Simulation summary

When tetragonal Na₂O₄PTl [No. 121] is calculated with MS0, the cell volume per atom is 14.5 Å³ per atom.

When v(N)× (site 4 of 5) in trigonal N₅NbTa₂V₂ [No. 156] (cell size N_atoms = 40) is calculated with DFT (PBEsol), the density of states N(E) averaged over approximately EF ± 0.4 eV is 0.275 states/eV per atom, the degree of spin polarisation around EF is 4.52 %, the net spin magnetisation per cell is 0.474 Bohr magnetons and the maximum spin magnetic moment on a single atom is 0.127 Bohr magnetons.

When 3R-AgNiO2 [R-3m] is calculated with hybrid DFT (HSE06), the computed electronic band gap is 0.00 eV.

When Sb(S) (site 3 of 4) in monoclinic In₄S₄Si [No. 9] (1/16 substitution) is calculated with DFT (r2SCAN), the computed energy of the lowest unoccupied state relative to the highest occupied state is 0.000 eV.

When orthorhombic GaLa₂Rh₂ [No. 64] is calculated with r2SCAN+SOC, the density of states N(E) averaged over approximately EF ± 0.2 eV is 0.797 states/eV per atom.

We ran hybrid DFT (HSE06) on Se substituting for Cl in CdSnSCl2 [Cmcm] (1 in 12) (remark: doubtful: it includes the strain energy of another functional's geometry) and found that its energy of substitution is 2.22 eV.

We ran hybrid DFT (HSE06) on Hᵢ× in rhombohedral Au₃BiInSn [No. 146] (relative to the pure elements, supercell of 24 atoms) (remark: doubtful: it includes the strain energy of another functional's geometry) and found that its ΔEf is 0.85 eV.

When the (0001) face of rhombohedral Co₂NbNi [No. 166] (6.2 Å thick film) is calculated with DFT (r2SCAN), the vacuum work function is 4.95 eV.

We ran r2SCAN+rVV10 on Cd(Zn) in orthorhombic CoO₄PdZn [No. 74] (1/4 substitution) and found that its density of states N(E) averaged over approximately EF ± 0.4 eV is 0.130 states/eV per atom, its net spin magnetisation per cell is 0.003 Bohr magnetons and its maximum spin magnetic moment on a single atom is 0.535 Bohr magnetons.

We ran optB86b-vdW on the (110) face of tetragonal ordered MgSe₀.₅Te₀.₅ [No. 122] (13.1 Å thick film) and found that its E_vac − E_VBM is 6.04 eV.

When the (100) surface of ZrTiO4 [P-421m] (9.4 Å film) is calculated with DFT (PBEsol), the computed electronic band gap is 2.96 eV. In experiments on bulk ZrTiO4 (alloy, Pbcn), the band gap is 3.65 eV (diffuse reflectance at room temperature).

We ran DFT (LDA) on orthorhombic BiS₃Sc₄ [No. 47] and found that its density of states N(E) averaged over approximately EF ± 0.4 eV is 0.548 states/eV per atom.